Q: What does GGA-PBE give for CeLaTa2Se2 (P4mm)?
A: The ρ_calc is 8.479 g/cm^3, the mean NN distance is 2.880 Å, the a is 3.998 Å, the lattice parameter c is 9.787 Å and the mean distance between the Se site and its first-shell neighbors is 2.920 Å.

Q: What does Stillinger-Weber (force field) give for Hg4S2TeSe (P-4m2) (+1.2% biaxial strain in the (110) plane)?
A: The atomic volume is 28.0 Å³/atom.

Q: What does PET-OMat-S (machine-learned potential) give for ReO3-type WO3 (+1.6% biaxial strain in the (110) plane)?
A: The frequency of the lowest Γ-point optical mode (negative values denote imaginary frequencies) is -163.6 cm⁻¹.

Q: What does RPBE give for trigonal B3ScAl2N6 (P31m, No. 157) (remark: doubtful)?
A: The hole effective mass mh* harmonically averaged over directions is 2.319 m_e.

Task: estimate the GGA-PBE result for tetragonal NbP (I41md, No. 109) (+1.5% uniaxial strain along [001]).
Answer: frequency of the lowest Γ-point optical mode (negative values denote imaginary frequencies) 177.2 cm⁻¹

Task: estimate the PET-OMat-S (machine-learned potential) result for tetragonal ordered Ba0.5Ca0.5MnO3 (P4/mmm, No. 123) (+1% biaxial strain in the (001) plane) (remark: not the ground state).
Answer: E(ε) − E(0) 1.707 meV atom⁻¹ and avg. in-plane stress (+ = tension) 2.251 GPa

Task: estimate the HSE06@PBE result for tetragonal LaYAl2O6 (I-42m, No. 121) (at 3 GPa).
Answer: calculated lowest direct band-gap energy E_dir 5.467 eV

Q: What does vdW-DF-C09 give for Ta2AsP (Imm2)?
A: The electronic density of states near the Fermi level (within about 0.2 eV) is 0.139 states/eV per atom.

Q: What does PBE+D3(BJ) give for monoclinic GaB3N2As2 (Cm, No. 8) (on the lattice of GaB3N2P2)?
A: The mean NN distance is 1.653 Å and the mean distance between the As site and its first-shell neighbors is 2.119 Å.

Q: What does GGA-PBEsol give for tetragonal Sr2TiNbO6 (P4/mmm, No. 123) (-1.2% biaxial strain in the (110) plane)?
A: The a is 5.579 Å, the lattice parameter c is 3.923 Å, the ρ_calc is 5.604 g/cm^3, the mean NN distance is 2.121 Å, the shortest Ti–neighbor distance in the first coordination shell is 1.941 Å and the maximum first-shell bond length around titanium is 1.984 Å.

Q: What does GGA-PBEsol give for monoclinic ordered CoNiSi0.5Ge1.5 (Pm, No. 6) (+0.8% biaxial strain in the (001) plane)?
A: The maximum first-shell bond length around cobalt is 2.826 Å and the out-of-plane strain ε⊥ for the (001) orientation is -0.822 %.

Task: estimate the GGA-PBE result for Ga7CCl12 (R-3).
Answer: electronic density of states near the Fermi level (within about 0.4 eV) 0.156 states/eV per atom

Q: What does PET-OMat-S (machine-learned potential) give for rhombohedral FeMnO3 (R-3, No. 148)?
A: The frequency of the lowest Γ-point optical mode (negative values denote imaginary frequencies) is -375.2 cm⁻¹.

Q: What does GGA-PBE give for SrHfCu2Sb4 (P4mm)?
A: The atomic volume is 23.6 Å³/atom.

Q: What does LDA give for trigonal ordered Hf0.5Zr0.5Se1.5Te0.5 (P3m1, No. 156) (remark: doubtful: it includes the strain energy of another functional's geometry)?
A: The ΔHf is -1.24 eV per atom.

Task: estimate the optB88-vdW result for trigonal WNbSSe3 (P3m1, No. 156).
Answer: electronic density of states near the Fermi level (within about 0.2 eV) 0.524 states/eV per atom

Q: What does HSE give for an isolated sheet of WSSe?
A: The calculated band gap is 2.24 eV.

Task: estimate the GGA-PBE result for tetragonal Cd4CBr4 (I4/mmm, No. 139).
Answer: electronic density of states near the Fermi level (within about 0.2 eV) 0.018 states/eV per atom

Q: What does r²SCAN give for ThCr2Si2-type LaPd2As2 (on the lattice of SrPd2As2)?
A: The electronic density of states near the Fermi level (within about 0.2 eV) is 0.320 states/eV per atom.

Task: estimate the SevenNet-0 (machine-learned potential) result for an isolated sheet of MoTe4Br (+2% uniaxial strain in its plane, at right angles to a shortest lattice vector) (remark: without LO-TO splitting).
Answer: highest phonon wavenumber at q = 0 (without LO–TO splitting) 204 cm⁻¹

Task: estimate the GGA-PBE result for an isolated sheet of NbWReS6 (+3.6% biaxial strain in its plane).
Answer: calculated lowest direct band-gap energy E_dir 1.133 eV

Task: estimate the GGA-PBE result for nitratine (NaNO3) (R-3c) (at 3 GPa).
Answer: frequency of the lowest Γ-point optical mode (negative values denote imaginary frequencies) 59.84 cm⁻¹, one-third of the trace of the high-frequency dielectric tensor 2.314, zero-frequency electronic refractive index (directional average) 1.521 and birefringence Δn (ne − no) -0.238
Experimentally, NaNO3 (nitratine, R-3c) at ambient pressure has a refractive index of 1.5 (at 589 nm, mean refractive index). Experimentally, NaNO3 (soda-niter, R-3c) at ambient pressure has a size of the birefringence of 0.251 (single crystal, at 589 nm).

Task: estimate the PET-OMat-S (machine-learned potential) result for ScTaMn4 (P-6m2).
Answer: elastic constant C44 45.06 GPa

Q: What does GGA-PBEsol give for orthorhombic PbSi3C4 (Pmm2, No. 25) (on the lattice of SnSi3C4) (remark: without LO-TO splitting)?
A: The highest phonon wavenumber at q = 0 (without LO–TO splitting) is 866 cm⁻¹.

Q: What does GGA-PBE give for fluorite-type CoSi2 (Fm-3m, No. 225) (+1.2% biaxial strain in the (001) plane)?
A: The electronic density of states near the Fermi level (within about 0.2 eV) is 0.355 states/eV per atom, the average vF is 7.244 10⁵ m/s, the E(ε) − E(0) is 2.099 meV atom⁻¹ and the avg. in-plane stress (+ = tension) is 2.281 GPa.

Task: estimate the PET-MAD-S 1.6 (machine-learned potential) result for β-brass (CuZn) (Pm-3m, No. 221).
Answer: atomic volume 12.4 Å³/atom
When CuZn (Pm-3m) is measured, the volume is 12.77 Å³/atom (diffraction).

Q: What does PET-OMat-S (machine-learned potential) give for trigonal ordered Zn0.25Cd0.25Hg0.5S0.5Te0.5 (P3m1, No. 156) (+2% biaxial strain in the (0001) plane)?
A: The atomic volume is 30.6 Å³/atom.

Task: estimate the LDA result for h-BN (P63/mmc, No. 194).
Answer: arithmetic mean of the Voigt and Reuss shear moduli 102.3 GPa, modulus of elasticity (Hill average) 252.0 GPa, elastic constant C11 950.2 GPa, elastic constant C12 238.9 GPa and elastic constant C13 0.42 GPa
In the lab, it shows a Young's modulus of 85.91 GPa (hexagonal, ceramic, 296 K, hot-pressed, anisotropic, parallel direction), a C11 of 830 GPa (hexagonal, highly oriented pyrolytic) and a C12 of 130 GPa (hexagonal, highly oriented pyrolytic). In the lab, BN (zincblende, F-43m) shows a shear modulus of 410 GPa (ceramic, resonance ultrasound spectroscopy with micromechanics correction).

Task: estimate the GGA-PBE result for trigonal ordered CuGa0.5Al0.5O2 (P-3m1, No. 164) (on the lattice of Cu2InAlO4).
Answer: mean NN distance 1.957 Å and mean bond length between the Ga site and its 6 nearest neighbours 2.072 Å

Task: estimate the WC result for rock-salt ZrC.
Answer: electronic density of states near the Fermi level (within about 0.2 eV) 0.153 states/eV per atom and average vF 5.593 10⁵ m/s

Task: estimate the GGA-PBEsol result for trigonal SiGe2 (P3m1, No. 156).
Answer: atomic volume 21.8 Å³/atom

Q: What does GGA-PBEsol give for rhombohedral ordered In0.75Al0.25P (R3m, No. 160) (+2% biaxial strain in the (0001) plane)?
A: The out-of-plane strain ε⊥ for the (0001) orientation is -1.141 %.